Calculated properties

Task: estimate the PET-OMAD-S (machine-learned potential) result for ordered TaGe0.5Si1.5 (P4/nmm).
Answer: shear modulus (Hill average) 105.0 GPa, Young's modulus (Hill average) 260.8 GPa, elastic constant C11 327.7 GPa, elastic constant C12 49.40 GPa, elastic constant C13 108.7 GPa and elastic constant C33 331.2 GPa

Q: What does revTPSS give for RbBrF2 (P63/mmc)?
A: The theoretical band gap is 3.16 eV.

Task: estimate the DFT-PBEsol result for Ag2CdGeTe4 (I-42m) (remark: without LO-TO splitting).
Answer: highest zone-center phonon 217 cm⁻¹

Task: estimate the DFT-PBEsol result for GdCuOSe (P4/nmm) (under uniaxial strain of +2.25% in the [100] direction).
Answer: volume 16.2 Å³ per atom

Task: estimate the AM05 result for ordered Na0.5Li0.5BeSb (P-3m1).
Answer: lowest optical phonon at the zone centre (negative if imaginary) 47.68 cm⁻¹

Q: What does DFT-r2SCAN give for CaAu2GeS2Se2 (C2)?
A: The hole mass (harmonic mean over directions) is 0.656 m_e.

Q: What does evGW0@PBEsol give for Ba2NH (P-3m1)?
A: The theoretical smallest direct gap is 2.492 eV.

Task: estimate the DFT-r2SCAN result for ordered In0.6Al0.4N (Imm2).
Answer: volume 13.3 Å³ per atom

Q: What does DFT-r2SCAN give for the lanthanum yttrium oxide LaYO3 (P-3m1)?
A: The volume is 15.0 Å³ per atom.

Q: What does MACE-MPA-0 (machine-learned potential) give for MgCdZn5S7 (R3m) (remark: without LO-TO splitting)?
A: The highest zone-center phonon is 367 cm⁻¹.

Q: What does vdW-DF2 give for the magnesium tin fluoride MgSnF6 (P312)?
A: The shear modulus (Hill average) is 33.48 GPa, the Young's modulus (Hill average) is 82.23 GPa, the elastic constant C11 is 76.04 GPa, the elastic constant C12 is 27.56 GPa and the elastic constant C13 is 36.40 GPa.

Task: estimate the AM05 result for the potassium copper oxide KCuO (Cmcm).
Answer: volume 21.7 Å³ per atom
When KCuO (I-4m2) is measured, the volume is 19.82 Å³/atom (diffraction).

Task: estimate the PET-OMat-S+D3(BJ) (machine-learned potential) result for Ag2HgGeTe4 (I-42m) (remark: without LO-TO splitting).
Answer: highest zone-center phonon 215 cm⁻¹

Task: estimate the DFT-PBEsol result for ZnHg2SSe2 (Cmc21).
Answer: shear modulus (Hill average) 18.45 GPa, Young's modulus (Hill average) 50.10 GPa, Poisson's ratio (Hill average) 0.357, longitudinal speed of sound in a polycrystal 3.396 km/s, transverse speed of sound in a polycrystal 1.600 km/s and elastic Debye temperature 182.8 K

Q: What does r²SCAN+D3(BJ) give for the silver gold sulfide AgAuS2 (C2/m) (under uniaxial strain of -1% in the [100] direction)?
A: The density of states within about 0.2 eV of the Fermi level is 0.102 states/eV per atom, the energy relative to the unstrained cell is 0.171 meV/atom and the uniaxial stress, positive in tension is -0.270 GPa.

Task: estimate the DFT-PBEsol result for La8Se11S (Pm).
Answer: formation energy -2.06 eV per atom